First-principles data

Calculations on Sc2InGaO6 [R3] (+0.5% biaxial strain in the (0001) plane) with PW91 yield an electron effective mass of 0.43 m0.
Calculations on Sr$_2$ZrTiO$_6$ [Pmm2, no. 25] with r2SCAN yield an electron effective mass of 1.91 m0.
Calculations on vacancy-ordered double perovskite Cs$_2$SnCl$_6$ [Fm$\bar{3}$m, no. 225] ((110) biaxial strain, ε = -3%) with PBE yield an electron effective mass of 0.64 m0.
Calculations on a two-dimensional (2D) nanosheet of GeS with GLLB-SC yield an electron effective mass of 0.43 m0.
With TASK, we obtain for zinc-blende GaSb [F-43m] an electron effective mass of 0.04 m0. Experimentally, it has an electron mass of 0.042 m_e.
With GLLB-SC, we obtain for GeSi$_2$O$_6$ [C222, no. 21] (at the lattice parameters of SnSi$_2$O$_6$) an electron effective mass of 0.58 m0.
With LDA, we obtain for LiAgH$_2$O$_2$ [Pma2, no. 28] (at p = 6 GPa) an electron effective mass of 0.61 m0.
Calculations on K$_2$TaNbO$_6$ [P4mm, no. 99] ((001) biaxial strain, ε = +2%) with PBE (remark: doubtful) yield an electron effective mass of 0.43 m0.
With PBEsol, we obtain for BaPbZr$_2$O$_6$ [I4mm, no. 107] (+1% [100] uniaxial strain) (remark: doubtful) an electron effective mass of 0.57 m0.
With PBEsol, we obtain for RbLaSn$_2$O$_6$ [I$\bar{4}$2m, no. 121] an electron effective mass of 0.33 m0.
Calculations on Zr$_6$HfGeO$_{16}$ [C2, no. 5] with revTPSS yield an electron effective mass of 1.57 m0.
With rev-vdW-DF2, we obtain for Al$_4$B$_4$N$_7$As [Pmm2, no. 25] an electron effective mass of 1.43 m0.
With GLLB-SC, we obtain for defect chalcopyrite ZnGa$_2$Se$_4$ [I$\bar{4}$, no. 82] ((001) biaxial strain, ε = +3%) an electron effective mass of 0.16 m0.
With PBE+D3(BJ), we obtain for Ga5AlAs6 [P3m1] (+0.8% uniaxial strain along [1-100]) (remark: doubtful: the gap is so narrow that the bands may be inverted) an electron effective mass of 0.02 m0.
With PBE, we obtain for defect chalcopyrite HgIn$_2$Se$_4$ ((001) biaxial strain, ε$_∥$ = +1.5%, ε$_⊥$ = 0) an electron effective mass of 0.10 m0.
With PBEsol, we obtain for Sr2ScNbO6 [Amm2] (+3% biaxial strain in the (010) plane, other dimensions held) (remark: doubtful) an electron effective mass of 1.74 m0.
Calculations on Rb$_4$TiPtBr$_{12}$ [P$\bar{3}$m1, no. 164] ((0001) biaxial strain, ε$_∥$ = +1.6%, ε$_⊥$ = 0) with PBEsol yield an electron effective mass of 0.84 m0.
Calculations on KBiSn2O6 [Pmm2] with r²SCAN+rVV10 yield an electron effective mass of 0.31 m0.
With PBE, we obtain for MgGeN2 [R-3m] an electron effective mass of 0.39 m0.
With vdW-DF-C09, we obtain for ZnSiN$_2$ [R3m, no. 160] an electron effective mass of 0.22 m0.
With LDA, we obtain for ordered Sn$_{0.0625}$Si$_{0.4375}$Ge$_{0.5}$ [Cm, no. 8] ((100) biaxial strain, ε = +1.2%) (remark: doubtful: the gap is so narrow that the bands may be inverted) an electron effective mass of 0.12 m0.
Calculations on In2AlP3 [P3m1] with PBE yield an electron effective mass of 0.09 m0.
With PBE+D4, we obtain for Zn$_4$Se$_2$STe [Pm, no. 6] ((010) biaxial strain, ε$_∥$ = +1.5%, ε$_⊥$ = 0) an electron effective mass of 0.10 m0.
With PBE, we obtain for MgZn4S5 [R3m] (+3% biaxial strain in the (0001) plane, other dimensions held) an electron effective mass of 0.17 m0.
With PBEsol, we obtain for Cs$_3$BrI$_2$ [C2/m, no. 12] ((010) biaxial strain, ε$_∥$ = +3%, ε$_⊥$ = 0) an electron effective mass of 0.29 m0.
Calculations on cubic perovskite PbSnO$_3$ with revTPSS yield an electron effective mass of 0.25 m0.
Calculations on Pb2SnTiO6 [R3m] (-1.6% uniaxial strain along [0001]) with LDA yield an electron effective mass of 0.81 m0.
Calculations on ordered Hf$_{0.5}$Ti$_{0.5}$Se$_2$ [Pc, no. 7] with LDA (remark: doubtful: the gap is so narrow that the bands may be inverted) yield an electron effective mass of 0.65 m0.
Calculations on CaCdF$_4$ [P4/mmm, no. 123] ((100) biaxial strain, ε = +1.6%) with revPBE yield an electron effective mass of 0.54 m0.
With r2SCAN, we obtain for ScGaP$_2$O$_8$ [P$\bar{4}$, no. 81] ((001) biaxial strain, ε$_∥$ = +2%, ε$_⊥$ = 0) an electron effective mass of 0.68 m0.
With r2SCAN, we obtain for ordered Ga$_{0.75}$Al$_{0.25}$N [Amm2, no. 38] (+2% uniaxial deformation along [010], cell otherwise fixed) an electron effective mass of 0.20 m0.
With PBEsol, we obtain for K2PdC2 [P-3m1] an electron effective mass of 0.37 m0.